| compound | symmetry | functional | result | lab value |
|---|---|---|---|---|
| tetragonal YOF | P4/nmm | r²SCAN0 | calculated energy band gap 7.7 eV | YOF (R-3m): band gap = 7.2 eV (powder) |
| orthorhombic CaVO₃ | No. 62 | r²SCAN | mean atomic volume 11 A^3/atom | - |